First-principles data

Experiment gives BrTl (Pm-3m) a band gap of 2.68 eV. With hybrid DFT (HSE06), we obtain for rock-salt BrTl (space group Fm$\bar{3}$m) a theoretical E$_{gap}$ of 2.99 eV.
Calculations on IrNbSn (space group F$\bar{4}$3m) with DFT (PBEsol) yield a minimum optical phonon frequency ω$_{min}$ at the Γ point (imaginary modes negative) of 190.5 1/cm, a mean κ$_{lat}$ (T = 300 K) of 20.07 W/m-K, an isotropic average of the lattice thermal conductivity tensor at 300 K in the absence of isotopic disorder of 20.54 W/m-K and a signed birefringence (n$_ε$ − n$_ω$) of 0.000.
With hybrid DFT (HSE06), we obtain for GaTi (space group Cmcm) a theoretical E$_{gap}$ of 0.00 eV.
Calculations on NiAg (space group R-3m) with PET-OMat-S (machine-learned potential) (remark: without LO-TO splitting) yield a maximum zone-center phonon frequency (no LO-TO splitting) of 256 1/cm.
Calculations on As$_2$GaIn$_2$P (space group I$\bar{4}$m2) with DFT (PBEsol) yield a K$_0$ of 63 GPa.
With hybrid DFT (HSE06), we obtain for ordered MgSe$_{0.2}$Te$_{0.8}$ (space group I$\bar{4}$m2) (lattice parameters set to Mg$_5$STe$_4$ values) a theoretical E$_{gap}$ of 3.20 eV.
Calculations on O$_4$ScTa (space group C2/c) (lattice parameters set to LuTaO$_4$ values) with hybrid DFT (HSE06) yield a theoretical smallest valence-to-conduction band gap at the same k-point of 5.453 eV.
With DFT (r2SCAN), we obtain for TaW2Mo (space group Imm2) a mean atomic volume of 16.3 A^3/atom.
With evGW0@PBEsol, we obtain for AuCs$_5$O$_2$Se (space group P4/mmm) (lattice parameters set to Cs$_5$AuO$_2$Te values) a theoretical E$_{gap}$ of 2.48 eV.
Calculations on Cd$_3$MgS$_3$Se (space group Cm) with TASK yield a CBM effective mass of 0.23 mₑ.
Calculations on ordered Ga$_2$Se$_{2.5}$S$_{0.5}$ (space group Cm) with DFT (PBEsol) yield a transverse sound velocity v$_t$ of the polycrystalline aggregate of 1.771 km s⁻¹ and a θ$_D$ from elastic constants of 196.5 K.
Calculations on CuHLi (space group P4/mmm) with LDA (VWN) yield a N(E) within ~0.2 eV of E$_F$ of 0.232 states/eV per atom and an average v$_F$ of 8.244 10⁵ m/s.
With r²SCAN-L, we obtain for CuLaP$_2$ (space group I$\bar{4}$m2) a N(E) within ~0.2 eV of E$_F$ of 0.208 states/eV per atom and an average v$_F$ of 4.489 10⁵ m/s.
Calculations on Mg2SiS4 (space group I-42m) with SevenNet-0+D3(BJ) (machine-learned potential) yield a formation energy per atom of -1.19 eV per atom.
Calculations on zinc-blende MgSe (+1.5% (111) biaxial strain) with PET-MAD-S 1.6 (machine-learned potential) yield a minimum optical phonon frequency ω$_{min}$ at the Γ point (imaginary modes negative) of 265.5 1/cm, a mean κ$_{lat}$ (T = 300 K) of 26.15 W/m-K, an in-plane (⊥ c) lattice thermal conductivity at 300 K of 26.10 W/m-K, a c-axis κ$_{lat}$ at 300 K of 26.25 W/m-K and an isotropic average of the lattice thermal conductivity tensor at 300 K in the absence of isotopic disorder of 29.27 W/m-K.
With DFT (LDA), we obtain for β-MoB (space group Cmcm) (+0.5% biaxial strain in the (010) plane) a N(E) within ~0.2 eV of E$_F$ of 0.440 states/eV per atom, an average v$_F$ of 5.945 10⁵ m/s, a strain energy per atom of 0.881 meV atom⁻¹ and an average of the two in-plane principal stresses (tension taken as positive) of 2.990 GPa.
With PET-MAD-S 1.6+D3(BJ) (machine-learned potential), we obtain for VNIF3 (space group P-1) a Voigt–Reuss–Hill shear modulus of 11.55 GPa, a modulus of elasticity (Hill average) of 29.11 GPa and a Poisson's ratio (Hill) of 0.260.
With hybrid DFT (HSE06), we obtain for CdHgMgO$_4$Zn (space group Cm) a theoretical smallest valence-to-conduction band gap at the same k-point of 1.145 eV.
With rMGGAC, we obtain for Bi2SSe2 (space group R-3m) a theoretical smallest valence-to-conduction band gap at the same k-point of 1.015 eV.
Calculations on AgAlZr$_2$ (space group P4/mmm) (uniaxial [110] strain of +1%) with DFT (PBEsol) yield a mean atomic volume of 18.9 A^3/atom.
Calculations on BY (space group Cmcm) with HSE03 yield a mean atomic volume of 18.4 A^3/atom.
With SevenNet-0 (machine-learned potential), we obtain for CaRuSe$_6$Sr$_2$ (space group I4/m) a formation energy per atom of -1.18 eV per atom.
With hybrid DFT (HSE06), we obtain for AlF$_6$Sr (space group Fm$\bar{3}$m) (+1.2% (001) biaxial strain) (remark: without LO-TO splitting) a maximum zone-center phonon frequency (no LO-TO splitting) of 592 1/cm.
With DFT (PBEsol), we obtain for Sr6ZrO8 (space group Fm-3m) (+4.5% uniaxial strain along [111]) a strain energy per atom of 15.14 meV atom⁻¹ and a stress along the uniaxial loading direction (positive for tension) of 6.441 GPa.
With DFT (LDA), we obtain for Mg$_2$S$_2$Te$_3$Zn$_3$ (space group R3m) a mean atomic volume of 25.8 A^3/atom.
Calculations on GaNa$_2$S$_4$Sc (space group I$\bar{4}$) with G0W0+BSE yield an electron–hole binding energy of the lowest direct excitonic state of 0.766 eV, an E$_X$ (lowest bright state) of 3.972 eV and an index of refraction n at a wavelength of 589 nm accounting for electron-hole attraction of 2.127.
Calculations on SnTaV$_2$ (space group Cmcm) (-1.5% (001) biaxial strain) with DFT (r2SCAN) yield a minimum optical phonon frequency ω$_{min}$ at the Γ point (imaginary modes negative) of 87.71 1/cm.
With DFT (r2SCAN), we obtain for Ba2AlNbO6 (space group Fm-3m) a static relative permittivity of 27.9.
Measurements on Pt3Ag (Pm-3m) find a volume of 14.83 Å³/atom (diffraction). With EAM (force field), we obtain for Pt3Ag (space group P4/mmm) a mean atomic volume of 15.3 A^3/atom.
Calculations on AgIn$_2$LiSSe$_3$ (space group P1) with hybrid DFT (HSE06) yield an average bond length from Se to its 4 closest atoms of 2.610 angstrom.
Calculations on Sc2InAlN4 (space group Cmmm) with DFT (PBEsol) yield a transverse sound velocity v$_t$ of the polycrystalline aggregate of 5.120 km s⁻¹ and a θ$_D$ from elastic constants of 762.5 K.
Calculations on FeSb2 (space group Pnnm) with OFR2 yield a N(E) within ~0.2 eV of E$_F$ of 0.264 states/eV per atom.